silver subfluoride (Ag2F) by linear response in r2SCAN -> electron-phonon coupling λ in r2SCAN, with any correction for spin-orbit coupling 0.30
monoclinic Zn2WO4 in #15 by r2SCAN+U -> share of the heat-carrying phonons' scattering that is by four-phonon collisions at 300 K by the Boltzmann equation in r2SCAN+U 23.4 %
ZnTe, gap: G0W0, wavelength: 193, period: 100, width: 30, height: 150 by r2SCAN+rVV10 with the gap of G0W0@r2SCAN, with independent particles -> film's refractive index n at 193 nm 1.86, film's extinction coefficient k at 193 nm 2.49
cubic GdRhTe in #216, temperature: 300 by Boltzmann equation in the hybrid HSE06 (remark: without scattering by spins, k-mesh untested) -> mean lattice thermal conductivity at 300 K by the Boltzmann equation in HSE06 6.02 W/(m K), lattice thermal conductivity in its worst direction at 300 K by the Boltzmann equation in HSE06 6.02 W/(m K), ratio of the best direction's lattice thermal conductivity to the worst's at 300 K by the Boltzmann equation in HSE06 1.00
MgGaF5 in P1 by r2SCAN0 (remark: without LO-TO splitting) -> top optical phonon 684 cm-1
rhombohedral Sc4Ir3 in #166 by r2SCAN+D4 -> width of the hyperbolic range of photon energy 0.00 eV, chroma C* 17, lightness L* 79, redness a* -1, yellowness b* 17, least plasma energy over polarisations 3.61 eV
BiAlTeCl4 in I-4, (101) surface by r2SCAN+rVV10 -> surface energy 0.2 J/m2
tetragonal CaCu2O2 in #141 by PBE0 -> volume 13 Å³/atom
tetragonal RhAuBi4 in #123 by r2SCAN+rVV10 -> bulk modulus 86 GPa
ZnAl4 in R-3m by phonons alone in r2SCAN, at 300 K -> mean free path of electrons at 300 K in r2SCAN 19.5 nm
stoiberite (Cu5V2O10) by r2SCAN+U with independent particles and r2SCAN+U's gap, at long wavelengths -> long-wave birefringence by independent particles 0.153, long-wave refractive index by independent particles 2.66
inverse perovskite Ca3TlN by rev-vdW-DF2 -> calculated band gap 0.0 eV
Ti3AlC4 in Pm-3m by r2SCAN meta-GGA -> net moment 0.0 μB/atom
rhombohedral Bi6NpO12 in #148 by r2SCAN meta-GGA -> shear modulus 29 GPa, Young's modulus 74 GPa
rhombohedral Sn3(PO4)F3 in #146 by HSE06 hybrid DFT -> calculated least direct gap 5.05 eV, calculated band gap with spin-orbit coupling 4.90 eV, density 4.17 g/cm³, energy above competing phases -5 meV/atom; vs lab value: band gap = 4.31 eV (powder, 295 K, diffuse reflectance), optical gap = 4.31 eV (at room temperature, by diffuse reflectance, on a powder)
rhombohedral CeNi(BO3)2 in #148, (0001) surface plane by r2SCAN+U -> surface energy 1.0 J/m2